{"compound": "monoclinic LaVO4", "system": "substitutional Hf on the vanadium site (Hf(V)), 1 in 4", "method": "DD-r2SCANH", "remark": "doubtful", "calculated widest DOS gap near the Fermi level EF [eV]": 3.506, "experiment": "undoped LaVO4 (monoclinic monazite, P21/c): band gap = 3.4 eV (powder, 300 K, diffuse reflectance)"}
{"compound": "O5 Ta2", "space_group": "Cmmm, no. 65", "system": "substitutional F on the O site (FO) (site 2 of 3), 10% F", "method": "DFT (LDA)", "calculated widest DOS gap near the Fermi level EF [eV]": 1.592, "calculated E_gap (HOMO-LUMO) [eV]": 0.000, "experiment": "O5 Ta2 (phase not stated): band gap = 4.0 eV (n-type)"}
{"compound": "In3Ga5P2As6", "space_group": "C2", "system": "neutral Ga-on-In antisite (next to 3 As and 1 P), 32-atom cell", "method": "CAM-B3LYP", "calculated widest DOS gap near the Fermi level EF [eV]": 3.220, "calculated E_gap (HOMO-LUMO) [eV]": 3.220}
{"compound": "La2 Li1 Mo1 O6", "space_group": "P2_1/c, no. 14", "method": "hybrid DFT (HSE06)", "calculated widest DOS gap near the Fermi level EF [eV]": 2.172, "calculated E_gap (HOMO-LUMO) [eV]": 1.544, "maximum site-projected spin moment [Bohr magnetons]": 0.561}
{"compound": "SnSCNF", "space_group": "Pnma", "system": "neutral Sn vacancy, 40-atom cell", "method": "hybrid DFT (HSE06)", "calculated widest DOS gap near the Fermi level EF [eV]": 2.708, "calculated E_gap (HOMO-LUMO) [eV]": 0.497}
{"compound": "O6 Rb1 Sc1 Se2", "space_group": "P6_3mc, no. 186", "system": "substitutional S on the O site (SO) (4-fold site), 1 in 24", "method": "hybrid DFT (HSE06)", "calculated widest DOS gap near the Fermi level EF [eV]": 4.487, "calculated E_gap (HOMO-LUMO) [eV]": 4.487, "experiment": "undoped O6 Rb1 Sc1 Se2 (P63mc): optical gap = 4.9 eV (298 K, UV-vis diffuse reflectance)"}
{"compound": "K2 Pd3 Te4", "space_group": "Fmmm, no. 69", "system": "substitutional Se on the Te site (SeTe), 1 in 16", "method": "hybrid DFT (HSE06)", "calculated widest DOS gap near the Fermi level EF [eV]": 1.025, "calculated E_gap (HOMO-LUMO) [eV]": 1.025}
{"compound": "Cd1 O3 Sn1", "space_group": "Pnma, no. 62", "system": "substitutional Bi on the Sn site (BiSn), 25% Bi", "method": "DFT-PBEsol", "calculated widest DOS gap near the Fermi level EF [eV]": 0.785, "calculated E_gap (HOMO-LUMO) [eV]": 0.000, "experiment": "undoped Cd1 O3 Sn1 (Pnma): optical gap = 3.0 eV (at an unstated temperature)"}
{"compound": "As1 F1 O1", "space_group": "P2_1, no. 4", "method": "DFT (LDA)", "calculated widest DOS gap near the Fermi level EF [eV]": 3.553, "calculated E_gap (HOMO-LUMO) [eV]": 3.553}
{"compound": "P2 Se6 Tl1 Y1", "space_group": "P2_1, no. 4", "method": "DSH", "calculated widest DOS gap near the Fermi level EF [eV]": 2.441, "calculated E_gap (HOMO-LUMO) [eV]": 2.441}
{"compound": "F6 Mo1 Ra1", "space_group": "R-3m, no. 166", "system": "substitutional S on the F site (SF), 1 in 18", "method": "DFT-PBEsol", "remark": "doubtful: the cells may differ in a second way, such as a distortion that only some of them made, so their differences needn't come from the stated change", "calculated widest DOS gap near the Fermi level EF [eV]": 2.163, "calculated E_gap (HOMO-LUMO) [eV]": 0.049}
{"compound": "Ca4IrO6", "space_group": "R-3c", "method": "TASK", "remark": "doubtful: the cells may differ in a second way, such as a distortion that only some of them made, so their differences needn't come from the stated change", "calculated widest DOS gap near the Fermi level EF [eV]": 2.978}
{"compound": "La3 Nb1 O7", "space_group": "C222_1, no. 20", "method": "hybrid DFT (HSE06)", "calculated widest DOS gap near the Fermi level EF [eV]": 4.603, "calculated E_gap (HOMO-LUMO) [eV]": 4.603, "experiment": "La3 Nb1 O7 (phase not stated): band gap = 3.9 eV (powder)"}
{"compound": "tetragonal scheelite BiVO4", "system": "substitutional P on the Bi site (P(Bi)), 1 in 4", "method": "r2SCAN+SOC", "calculated widest DOS gap near the Fermi level EF [eV]": 1.751, "calculated E_gap (HOMO-LUMO) [eV]": 1.751}
{"compound": "Nb1 O5 V1", "space_group": "Pmn2_1, no. 31", "system": "substitutional Hf on the Nb site (Hf(Nb)), 25% Hf", "method": "DFT (r2SCAN)", "calculated widest DOS gap near the Fermi level EF [eV]": 1.098, "calculated E_gap (HOMO-LUMO) [eV]": 1.098}
{"compound": "stibnite Sb2S3", "space_group": "Pnma, no. 62", "system": "substitutional Se on the S site (SeS) (2-fold site), 1 in 24", "method": "HSE06+D3", "calculated widest DOS gap near the Fermi level EF [eV]": 1.810, "calculated E_gap (HOMO-LUMO) [eV]": 1.810, "experiment": "undoped Sb2S3 (Pnma): band gap = 1.7 eV (0 K)"}
{"compound": "Ba3 Cr2 S6", "space_group": "R-3c, no. 167", "system": "substitutional As on the S site (AsS), 1 in 24", "method": "r2SCANh", "remark": "not the ground state", "calculated widest DOS gap near the Fermi level EF [eV]": 1.313, "calculated E_gap (HOMO-LUMO) [eV]": 1.313, "total spin moment ms of the cell [Bohr magnetons]": 23, "maximum site-projected spin moment [Bohr magnetons]": 3.176}
{"compound": "ZrI3", "space_group": "P-31m", "system": "neutral Zr vacancy, 24-atom cell", "method": "HSE06+D3(BJ)", "calculated widest DOS gap near the Fermi level EF [eV]": 1.296, "calculated E_gap (HOMO-LUMO) [eV]": 1.296}
{"compound": "Cd2STe", "space_group": "P3m1", "method": "M06-2X", "calculated widest DOS gap near the Fermi level EF [eV]": 3.110, "calculated E_gap (HOMO-LUMO) [eV]": 3.110}
{"compound": "Cu1 I1 O6 Sr1", "space_group": "P312, no. 149", "system": "neutral interstitial O (O(i)), 27-atom cell", "method": "hybrid DFT (HSE06)", "remark": "doubtful: two programs disagree under PBEsol", "calculated widest DOS gap near the Fermi level EF [eV]": 2.136, "calculated E_gap (HOMO-LUMO) [eV]": 2.136, "total spin moment ms of the cell [Bohr magnetons]": 6, "maximum site-projected spin moment [Bohr magnetons]": 1.101}
{"compound": "Bi3AsSe3", "space_group": "P21/m", "system": "Te substituting for Se (site 1 of 3), 1 in 12", "method": "hybrid DFT (HSE06)", "remark": "doubtful: the cells may differ in a second way, such as a distortion that only some of them made, so their differences needn't come from the stated change", "calculated widest DOS gap near the Fermi level EF [eV]": 0.840, "calculated E_gap (HOMO-LUMO) [eV]": 0.840}
{"compound": "Ga1 N8 Sc6 Y1", "space_group": "Pmm2, no. 25", "method": "SCAN0", "calculated widest DOS gap near the Fermi level EF [eV]": 2.225, "calculated E_gap (HOMO-LUMO) [eV]": 2.225}
{"compound": "Mo1 S1 Te3 Ti1", "space_group": "P3m1, no. 156", "method": "r2SCANh", "remark": "doubtful", "calculated widest DOS gap near the Fermi level EF [eV]": 0.521, "calculated E_gap (HOMO-LUMO) [eV]": 0.521}
{"compound": "BaSrMnO4", "space_group": "I4mm", "system": "Fe substituting for Mn, 1 in 4", "method": "DD-RSH-CAM", "calculated widest DOS gap near the Fermi level EF [eV]": 1.433, "calculated E_gap (HOMO-LUMO) [eV]": 1.433, "total spin moment ms of the cell [Bohr magnetons]": 1, "maximum site-projected spin moment [Bohr magnetons]": 3.994}
{"compound": "CdF2", "space_group": "P42/mnm", "system": "Zn substituting for Cd, 1 in 8", "method": "DD-RSH-CAM", "calculated widest DOS gap near the Fermi level EF [eV]": 8.739, "calculated E_gap (HOMO-LUMO) [eV]": 8.739, "experiment": "undoped CdF2 (cubic fluorite, Fm-3m): band gap = 8.0 eV"}
{"compound": "O8 Sn7 Zn1", "space_group": "Amm2, no. 38", "method": "OFR2", "calculated widest DOS gap near the Fermi level EF [eV]": 0.729, "calculated E_gap (HOMO-LUMO) [eV]": 0.729}
{"compound": "N6 Zn1", "space_group": "C2, no. 5", "method": "DD-r2SCANH", "calculated widest DOS gap near the Fermi level EF [eV]": 6.724, "calculated E_gap (HOMO-LUMO) [eV]": 6.724}
{"compound": "InGaAl2N4", "space_group": "C2/m", "system": "neutral N vacancy (next to 3 Al, 2 Ga and 1 In), 32-atom cell", "method": "DFT (r2SCAN)", "calculated widest DOS gap near the Fermi level EF [eV]": 2.009, "calculated E_gap (HOMO-LUMO) [eV]": 0.000}
{"compound": "SrZrO3", "space_group": "Pnma", "system": "Ge substituting for O (site 1 of 2), 1 in 24", "method": "HISS", "calculated widest DOS gap near the Fermi level EF [eV]": 2.271, "calculated E_gap (HOMO-LUMO) [eV]": 1.924, "total spin moment ms of the cell [Bohr magnetons]": 2, "maximum site-projected spin moment [Bohr magnetons]": 0.744}
{"compound": "Cs2 Ge1 Se4", "space_group": "P-1, no. 2", "system": "neutral Ge vacancy defect (VGe), 28-atom cell", "method": "hybrid DFT (HSE06)", "calculated widest DOS gap near the Fermi level EF [eV]": 1.772, "calculated E_gap (HOMO-LUMO) [eV]": 1.772}
{"compound": "Cd5 Hg1 Se6", "space_group": "P31m, no. 157", "system": "substitutional Zn on the Cd site (ZnCd) (site 2 of 2), 1 in 15", "method": "hybrid DFT (HSE06)", "calculated widest DOS gap near the Fermi level EF [eV]": 1.327, "calculated E_gap (HOMO-LUMO) [eV]": 1.327}
{"compound": "Gd2 Ge2 O7", "space_group": "P1, no. 1", "system": "neutral Gd vacancy defect (VGd) (site 2 of 4), 44-atom cell", "method": "hybrid DFT (HSE06)", "remark": "doubtful", "calculated widest DOS gap near the Fermi level EF [eV]": 2.837, "calculated E_gap (HOMO-LUMO) [eV]": 0.453, "total spin moment ms of the cell [Bohr magnetons]": 48, "maximum site-projected spin moment [Bohr magnetons]": 6.952}